crystal  symmetry  system  functional  theoretical largest gap near E_F [eV]  theoretical HOMO-LUMO gap [eV]  measured
Al2Ga3P3As2  No. 8  In_Ga (next to 4 As), 1 of 9 replaced  HSE06@PBE  1.764  1.764  -
Al2YLaO6  No. 155  neutral La_Y, 40-atom supercell  HSE06@PBE  6.558  6.558  -
ordered Mg0.4Zn0.6O  No. 160  neutral Mg_Zn (site 1 of 3), 30-atom supercell  DFT-PBE  1.521  1.521  Mg0.4Zn0.6O (alloy, wurtzite, P63mc): optical gap 4.35 eV (film, 298 K, approximate, excitonic absorption edge, barrier layers, optical transmittance)
boron nitride  No. 187  -  vdW-DF  4.456  4.456  optical gap 6.04 eV (deep-UV cryogenic micro-photoluminescence of the exciton)
ordered PbSe0.75S0.25  No. 221  -  PBE0  1.119  1.119  -
ZnNaAs  No. 129  +2.25% biaxial strain in the (001) plane  SCAN  0.574  0.574  -
cubic aluminium nitride  No. 216  -  HSE06@PBE  4.610  4.610  band gap 5.34 eV (zincblende)
dialuminum triselenide  No. 9  neutral Va_Se (site 2 of 3), 30-atom supercell  DFT-PBEsol  1.457  1.457  undoped Al2Se3 (α, monoclinic, Cc): band gap 3.1 eV
Ge2N2O  Cmc21  -  HSE06@PBE  4.098  4.098  -
zinc-blende BP  F-43m  -  rSCAN  1.427  1.427  band gap 2.1 eV
wurtzite zinc monosulfide  No. 186  As_S, 1 of 18 replaced  r²SCAN+SOC  2.191  0.000  undoped ZnS (2H, P63mc): band gap 3.91 eV (2 K, gap at Gamma)
ordered In0.5Ga0.5Se  -  Pb_In in a sheet, 1 of 8 replaced  DFT-r2SCAN  0.712  0.600  -